Calculated properties

When SrCd2As2 (space group P-3m1) is calculated with GGA-PBEsol (remark: without LO-TO splitting), the top optical phonon is 170 cm-1.
We ran vdW-DF2 on rhombohedral LaAlO3 (space group R-3c) (+4.5% shear strain between [0001] and [11-20]) and found that its mean electron mass is 0.71 m_e.
We ran GGA-PBEsol on VCo3 (space group Pm-3m) and found that its volume is 10 Å³/atom. Experiment gives VCo3 (P6/mmm) a volume of 11.21 Å³/atom (diffraction).
We ran r²SCAN on CrHf2NbN4 (space group I-4m2) and found that its volume is 11 Å³/atom.
When CoNi5In2 (space group I4/mmm) is calculated with SevenNet-l3i5 (machine-learned potential), the energy of formation is 0.0 eV/atom.
We ran GGA-PBEsol on orthorhombic Zr₃Mo₁₃ (space group No. 38) and found that its density of states within about 0.4 eV of the Fermi level is 0.660 states/eV per atom.
When CoAu2CuBi2 (space group C2/m) is calculated with SOGGA, the net moment is 0.0 μB/atom.
We ran r²SCAN on tetragonal YCu₄Al₂ (space group No. 139) (-3.6% biaxial strain parallel to (001)) and found that its density of states within about 0.2 eV of the Fermi level is 0.358 states/eV per atom, its energy relative to the unstrained cell is 38.98 meV/atom and its mean in-plane stress, positive in tension is -12.34 GPa.
We ran r²SCAN on monoclinic Ce₂IrGe (space group No. 11) and found that its net moment is 0.2 μB/atom.
When NaZnSeH (space group R-3m) is calculated with r²SCAN, the calculated smallest direct gap is 2.752 eV.
When tetragonal Zn₂InSb₂ (space group No. 139) is calculated with HSEsol+SOC, the volume is 24 Å³/atom.
We ran r2SCAN+D3(BJ) on monoclinic C₆F₄I₂ (space group No. 14) (+2% biaxial strain parallel to (001)) and found that its hole mass (harmonic mean over directions) is 1.833 m_e.